DFT results

Within RPBE, CePt (Cmcm) is found to have an atomic volume of 24.4 A^3/atom. In the lab, it shows a volume of 23.78 Å³/atom (diffraction).

Within DFT-PBEsol, Tl₃TaS₄ (I-43m) is found to have an atomic volume of 27.4 A^3/atom. Experiment gives it a volume of 28.20 Å³/atom (diffraction).

Within vdW-DF-cx, Bi₄Si₃O₁₂ (bismuth orthosilicate) (I-43d) is found to have an atomic volume of 14.3 A^3/atom. In experiments on Bi4Si3O12 (I-43d), the volume is 14.32 Å³/atom (diffraction).

monoclinic gallium monotelluride (C2/m) was studied in HSE06+D3, where its atomic volume equals 28.5 A^3/atom. Measurements on it find a volume of 29.94 Å³/atom (diffraction).

Within PBE0, K₂Au₂SnS₄ (P-1) (remark: it relaxed far from the starting structure) is found to have an atomic volume of 32.2 A^3/atom. Experiment gives K2Au2SnS4 (P-1) a volume of 26.85 Å³/atom (diffraction).

Within DFT-r2SCAN, CaTaO₂N (calcium tantalum oxynitride) (Pmc2₁) is found to have an atomic volume of 12.3 A^3/atom.

Ba₄Ru₃O₁₀ (Cmce) was studied in vdW-DF-cx, where its atomic volume equals 14.4 A^3/atom.

Within PBEsol, at 300 K with vibrations, on the crystal relaxed again in that, Mn3O4 (I41/amd) is found to have an atomic volume of 10.8 A^3/atom. As measured, it has a volume of 11.16 Å³/atom (diffraction).

Within BEEF-vdW, delta-AuSn is found to have an atomic volume of 24.9 A^3/atom. Experiment gives AuSn (P63/mmc) a volume of 22.35 Å³/atom (diffraction).

B2 NiAl (Pm-3m) was studied in PBE0, where its atomic volume equals 11.8 A^3/atom. As measured, it has a volume of 11.96 Å³/atom (diffraction).

orthorhombic yttrium(III) fluoride was studied in r2SCAN0, where its atomic volume equals 11.8 A^3/atom. In the lab, it shows a volume of 11.95 Å³/atom (diffraction).

Cd3As2 (I41/acd) was studied in revPBE, where its atomic volume equals 27.7 A^3/atom. As measured, Cd3As2 (I41/acd) has a volume of 25.36 Å³/atom (100 K, diffraction).

K (elemental potassium) (Im-3m) was studied in RPBE, where its atomic volume equals 80.3 A^3/atom. Experiment gives it a volume of 71.77 Å³/atom (66 K, diffraction).

Pr₂Te₄O₁₁ (C2/c) was studied in PBE+D3, where its atomic volume equals 15.5 A^3/atom. Experimentally, Pr2Te4O11 (C2/c) has a volume of 15.30 Å³/atom (diffraction).

HoIr (Pm-3m) was studied in LAK, where its atomic volume equals 20.4 A^3/atom. Experimentally, HoIr (Pm-3m) has a volume of 19.36 Å³/atom (diffraction).

PbCuAsS₃ (Pmn2₁) was studied in RPBE, where its atomic volume equals 25.8 A^3/atom. Experimentally, PbCuAsS3 (Pmn21) has a volume of 22.49 Å³/atom (diffraction).

Within r2SCAN0, hcp lutecium is found to have an atomic volume of 30.4 A^3/atom. When it is measured, the volume is 29.69 Å³/atom (diffraction).

B2 TiRu was studied in AM05, where its atomic volume equals 14.1 A^3/atom. As measured, it has a volume of 14.47 Å³/atom (diffraction).

perovskite terbium scandate was studied in B3LYP, where its atomic volume equals 12.6 A^3/atom. In the lab, it shows a volume of 12.39 Å³/atom (diffraction).

Within PET-OMATPES (a learned potential that was trained on r2SCAN), at its own relaxed structure and not DFT's, Ni2TiSn (Fm-3m) is found to have an atomic volume of 14.0 A^3/atom. When Ni2TiSn (Fm-3m) is measured, the volume is 14.11 Å³/atom (diffraction).

vanadium aluminium carbide MAX phase was studied in r2SCAN+D4, where its atomic volume equals 11.7 A^3/atom.

Within DFT-PBE, Rb₂ZrF₆ (rubidium hexafluorozirconate) (P-3m1) is found to have an atomic volume of 18.7 A^3/atom. In experiments on it, the volume is 17.60 Å³/atom (diffraction).

LiV₃O₈ (lithium trivanadate) (P2₁/m) was studied in B3LYP, where its atomic volume equals 11.7 A^3/atom. In experiments on LiV3O8 (P21/m), the volume is 11.48 Å³/atom (diffraction).

Sm₂Mn₃Sb₄S₁₂ (C2/m) was studied in DFT (LDA), where its atomic volume equals 19.9 A^3/atom. Experiment gives Sm2Mn3Sb4S12 (C2/m) a volume of 22.05 Å³/atom (293 K, diffraction).

Within r2SCAN0, gadolinium orthoaluminate perovskite is found to have an atomic volume of 10.2 A^3/atom. Measurements on GdAlO3 (Pnma) find a volume of 10.38 Å³/atom (295 K, diffraction).

Within PBEsol, at 300 K with vibrations, on the crystal relaxed again in that, PbBi2S4 (Pnma) is found to have an atomic volume of 24.8 A^3/atom. Measurements on it find a volume of 25.03 Å³/atom (diffraction).

monoclinic diarsenic tritelluride was studied in PBE+D3, where its atomic volume equals 27.5 A^3/atom. As measured, it has a volume of 28.35 Å³/atom (300 K, diffraction).

Within optB86b-vdW, CoGa₂O₄ (cobalt gallate) (Imma) is found to have an atomic volume of 10.3 A^3/atom.

post-perovskite calcium iridate was studied in DFT-r2SCAN, where its atomic volume equals 11.3 A^3/atom. Measurements on it find a volume of 11.31 Å³/atom (205 K, diffraction).

Within rVV10, CrAs (Pnma) is found to have an atomic volume of 16.0 A^3/atom. Experiment gives it a volume of 15.57 Å³/atom (diffraction).

Within PBE+U, alpha-manganese monoarsenide (P6₃/mmc) is found to have an atomic volume of 19.7 A^3/atom. In the lab, MnAs (Pnma) shows a volume of 16.73 Å³/atom (diffraction).

cubic rubidium tetrahydridoborate (F-43m) was studied in HSE06+D3, where its atomic volume equals 13.2 A^3/atom.